DFT results

PET-MAD-S 1.6 (machine-learned potential) run on W2MoN3 [R3] finished: lowest q = 0 optical phonon frequency ν_opt (minus sign if imaginary) = 80.21 cm-1
DFT-PBEsol run on La2IrSn4 [Amm2], (010)-plane biaxial strain: +1% finished: lattice parameter a = 4.605 Å, cell length b = 4.548 Å, cell parameter along the c axis = 17.60 Å, ρ_calc = 8.512 g/cm3, mean nearest-neighbour distance = 2.865 Å, shortest Sn nearest-neighbour distance = 2.567 Å
LAK run on Au2BiScO4 [P-3m1] finished: calculated smallest direct gap = 2.420 eV
DFT (LDA) run on GaSb-I finished: compression modulus = 53 GPa [measured: bulk modulus 56.43 GPa]
DFT (LDA) run on SnZnSeTe [R3m] finished: average DOS within approximately ±0.2 eV of the Fermi level = 0.096 states/eV per atom
DFT-PBEsol run on ScAlN2 [I-42d] finished: V/N = 12.3 A^3/atom
WC run on CoCu2 [P-3m1], constrained to the PtCu2 lattice finished: magnetic moment per atom = 0.56 μ_B/atom
DFT-PBE run on Hf3NbFe8 [P3m1], [0001] axis strained uniaxially by -1.6% finished: V/N = 13.8 A^3/atom
PBE+D3(BJ) run on Ga6SeS5 [Cm], (100)-plane biaxial strain: +3%, cell clamped out of plane (remark: doubtful) finished: E_strained − E_unstrained = 10.48 meV/atom
revPBE run on Au3PdSn4 [P-3m1] finished: E_form = -0.17 eV/atom
DFT-PBE run on Hf2Zr3S10 [R-3m] finished: E_form = -1.25 eV/atom
GW (G0W0 from PBE) run on SnSi3 [R3m] finished: calculated smallest direct gap = 0.810 eV
rigid-ion Morse (force field) run on Al2O3 [R3m], [0001] axis strained uniaxially by +2.4% finished: E_strained − E_unstrained = 4.551 meV/atom, stress along the uniaxial loading direction (positive for tension) = 6.694 GPa
revTPSS run on CSi7 [Pm] finished: average DOS within approximately ±0.2 eV of the Fermi level = 0.075 states/eV per atom
DFT-PBEsol run on GeSi2O6 [C2], on the lattice of TiSi2O6 finished: calculated band gap = 4.31 eV
rev-vdW-DF2 run on Mo4S5SeTe2 [Cm], (100)-plane biaxial strain: +1.5% finished: longest Mo–X distance (X = first-shell neighbor) = 2.730 Å, out-of-plane strain normal to (100) = -0.728 %
SevenNet-0 (machine-learned potential) run on FeNi2O4 [Fd-3m], (001)-plane biaxial strain: -2.25%, cell clamped out of plane finished: E_strained − E_unstrained = 10.92 meV/atom, direction-averaged in-plane stress σ_ip (positive for tension) = -8.459 GPa
DFT-PBEsol run on Hg5STe4 [R3m] finished: average DOS within approximately ±0.2 eV of the Fermi level = 0.059 states/eV per atom
DFT-PBEsol run on ZrO2 [P4_2/nmc], [001] axis strained uniaxially by -0.5% finished: electron effective mass = 0.75 m_0
DFT-PBEsol run on LaRu3Pb2 [P6/mmm], pressure: 6 GPa finished: V/N = 19.7 A^3/atom
revPBE run on TiWC [P3m1] finished: calculated band gap = 0.00 eV
DFT (LDA) run on fcc Ru finished: elastic stiffness constant C44 = 270.0 GPa, ν_H = 0.265, polycrystalline longitudinal elastic wave velocity v_l = 7.054 km/s, v_t (polycrystal) = 3.987 km/s, elastic-constant Debye temperature T_D = 559.6 K [measured: Ru (P63/mmc): longitudinal speed of sound 6530 m/s, transverse speed of sound 3.93 km/s (single crystal, 295 K); Ru (hcp, P63/mmc): Poisson's ratio 0.25 (298 K, annealed); Ru (hexagonal, P63/mmc): Debye temperature 600 K]
DFT-PBE run on RbScSiO4 [P6_3] (remark: doubtful) finished: directional harmonic mean hole mass ⟨1/m_h*⟩⁻¹ = 2.708 m_0
DFT-PBE run on cubic TiS2 [Fd-3m] finished: lowest q = 0 optical phonon frequency ν_opt (minus sign if imaginary) = -67.67 cm-1
PBEsol+SOC run on Ti4Ta2CN [P-3m1] finished: average DOS within approximately ±0.2 eV of the Fermi level = 1.026 states/eV per atom
DFT-PBE run on Sc2InN3 [P-3m1], [0001] axis strained uniaxially by -1% (remark: doubtful) finished: directional harmonic mean hole mass ⟨1/m_h*⟩⁻¹ = 0.407 m_0
DFT-r2SCAN run on BaTeF6 [Fdd2] (remark: doubtful) finished: directional harmonic mean hole mass ⟨1/m_h*⟩⁻¹ = 4.524 m_0
DFT-r2SCAN run on LaTe [Fm-3m], constrained to the InTe lattice finished: average DOS within approximately ±0.2 eV of the Fermi level = 0.575 states/eV per atom, average Fermi velocity = 7.658 10⁵ m/s
DFT-PBE run on SnSiGeAs4 [P2], (001)-plane biaxial strain: -1.5% finished: lattice parameter a = 5.358 Å, cell length b = 11.17 Å, cell parameter along the c axis = 5.747 Å, ρ_calc = 5.013 g/cm3, mean nearest-neighbour distance = 2.468 Å, shortest Ge nearest-neighbour distance = 2.488 Å
DFT-PBEsol run on PbTi2ZrO6 [P4/mmm] finished: magnetic moment per atom = 0.05 μ_B/atom
HSEsol run on Li4SrN2 [I4_1/amd] finished: calculated smallest direct gap = 2.135 eV
PBEsol+D3(BJ) run on SiS2 [P2_1/c], (100)-plane biaxial strain: +1% finished: calculated band gap = 2.85 eV